Computed values

Calculations on the thallium sulfide Tl2S (No. 164) with HSE06+D3 yield a net magnetic moment μ of 0.00 μB per atom.
Calculations on the (201) surface plane of Y2MgGa2 intermetallic (No. 127) with r²SCAN yield a WF of 3.75 eV.
Calculations on the (112) surface plane of lanthanum nickel silicide LaNi2Si2 (No. 139) (non-spin-polarized) with r2SCAN+rVV10 yield a surface energy of 1.64 J m⁻².
Calculations on TlBi2O2Cl5 (No. 12) with HSE06+D3 yield a theoretical minimum direct band gap of 3.51 eV and a calculated density of 6.23 g/cc.
With r²SCAN, we obtain for monoclinic Y2O3 a mean atomic volume of 13.8 Å³/atom. In experiments on Y2O3 (Ia-3), the volume is 14.90 Å³/atom (295 K, diffraction).
Calculations on 1T-NiTe2 (P-3m1) with r2SCAN+rVV10 yield a heat of formation of -0.24 eV per atom. In the lab, it shows a formation enthalpy of -0.304 eV/atom (298 K).
Calculations on the tungsten rhenium silicide WReSi3 (No. 129) with r²SCAN yield a mean atomic volume of 13.4 Å³/atom.
With r²SCAN, we obtain for RbBaBiF6 (Cm) a net magnetic moment μ of 0.00 μB per atom.
With GW (G0W0@r2SCAN), we obtain for InAlO3 (P63/mmc) (start: r²SCAN) a theoretical energy band gap of 4.75 eV.
With r²SCAN, we obtain for PaSbO4 (C2/c) a theoretical minimum direct band gap of 3.29 eV.
Calculations on the (010) surface plane of barium cadmium iodide BaCd2I6 (No. 65) with r2SCAN+rVV10 yield a surface energy of 0.12 J m⁻².
Calculations on alpha-SnO (P4/nmm) with r2SCAN+rVV10 yield a net magnetic moment μ of 0.00 μB per atom.
Calculations on HfO2: polar orthorhombic HfO2 with 1 N, 1 Zr and 1 H added, and 1 Hf and 1 O removed, structure 844740 with our DFT code (PBEsol) yield a ΔE vs. initial structure of 0.29 eV.
With VASP (HSE06 on PBE+U geometries), we obtain for a layer of Ga28In8N36 4 nm thick containing mercury impurities a log₁₀ of the SRH-limited carrier lifetime of -4.22 s and a log₁₀ IQE at 10 A/cm² of 1.91 %.
With r2SCAN+rVV10, we obtain for ThTeS (No. 189) a heat of formation of -1.90 eV per atom.
Calculations on the HO–Si(μ-NH)Si–CN dimer structure strained by −1% with VASP (PBE, half hole) yield a N 1s XPS peak shift of -0.57 eV and a shift in 2p binding energy of the Si atom on the left of 1.16 eV.